formula  space group  system  theory  remark  result  measured
AlB2-type YB₂  P6/mmm, No. 191  biaxially strained by +1.5% in the (101̄0) plane  WC  -  V/N 12.2 Å³/atom  unstrained YB2 (P6/mmm): volume 12.12 Å³/atom (diffraction)
ordered Mg₀.₅Zn₀.₅O  P4/mmm, No. 123  biaxially strained by +2.4% in the (110) plane  DFT-LDA  -  V/N 9.7 Å³/atom  -
ordered Na₀.₂₅Li₀.₇₅Br  Pm3̄m, No. 221  -  SCAN  doubtful: it includes the strain energy of another functional's geometry  ΔH_f -1.83 eV atom⁻¹  -
HfTa₂C₃  I4/mmm, No. 139  -  r2SCAN meta-GGA  -  ΔH_f -0.88 eV atom⁻¹  -
In2SbP  P-4m2  -  DFT-LDA  -  calculated E_gap 0.00 eV  -
NbGa3  I4/mmm  on the lattice of NbAl3  r2SCAN meta-GGA  -  DOS near E_F (about ±0.2 eV) 0.136 states/eV per atom; direction-averaged Drude plasma frequency 2.136 eV; in-plane Drude plasma frequency 2.125 eV; intraband plasma frequency ω_p (E ∥ c) 2.157 eV; orientationally averaged ρλ figure of merit 51.10 10⁻¹⁶ Ω m²; bulk resistivity × MFP, basal plane 56.45 10⁻¹⁶ Ω m²  -
Pt2Al3  P-3m1  +3% biaxial strain in the (0001) plane  MEAM (force field)  -  V/N 16.9 Å³/atom  -
NiAs-type ScTe  -  uniaxially strained by -2.4% along [0001]  MACE-MPA-0 (machine-learned potential)  -  energy difference ΔE with respect to the unstrained lattice 2.272 meV atom⁻¹; stress along the uniaxial loading direction (positive for tension) -1.233 GPa  -
cubic Li₂S  -  biaxially strained by +1.5% in the (110) plane  DFT-LDA  -  calculated E_gap 3.10 eV  -
rocksalt ScAs  Fm3̄m, No. 225  +2.4% biaxial strain parallel to (001), zero out-of-plane strain  r2SCAN meta-GGA  -  lowest optical phonon frequency at Γ (imaginary shown as negative) 198.3 1/cm; 300 K lattice-scattering resistivity in the basal plane 24.24 μΩ-cm; e-ph resistivity at room temperature (I ∥ c) 21.07 μΩ-cm; electron-phonon coupling parameter 0.106; electron MFP at room temperature 27.30 nm  unstrained ScAs (Fm-3m): resistivity 219 μΩ cm (powder, 300 K, four-lead)
ordered Sc₀.₅In₀.₅N  P3m1, No. 156  biaxially strained by -2% in the (0001) plane  PBEsol on HSE06 bands+SOC  doubtful  component of the hole mobility tensor normal to the strained plane at room temperature 0.549 cm²/(V s)  -
AlAs  -  uniaxially strained by -3.6% along [110]  DFT-LDA  -  CBM effective mass 0.32 m₀  unstrained AlAs (F-43m): electron mass 0.71 m_e (low temperature)
GaAs  -  -  GGA-PBE  -  calculated E_gap 0.38 eV  band gap 1.42 eV (sphalerite, 298 K)
LiAg₃Br₄  Pm3̄m, No. 221  -  GGA-PBEsol  -  static ε_r 18.7  -
cristobalite-type BAsO₄  I4̄, No. 82  under an applied pressure of 6 GPa  r2SCAN meta-GGA  -  lattice parameter a 4.288 angstrom; lattice parameter c 6.824 angstrom; ρ 3.963 g cm⁻³; ⟨d_NN⟩ 1.500 angstrom; shortest B–X distance (X in the first shell) 1.462 angstrom; maximum first-shell bond length around boron 1.462 angstrom  BAsO4 (I-4) at ambient pressure: a = 4.466, c = 6.814 Å (diffraction), density 3.64 g/cm³
LaAl₂Ga₂  P3̄m1, No. 164  -  GGA-PBE  -  DOS near E_F (about ±0.2 eV) 0.460 states/eV per atom  -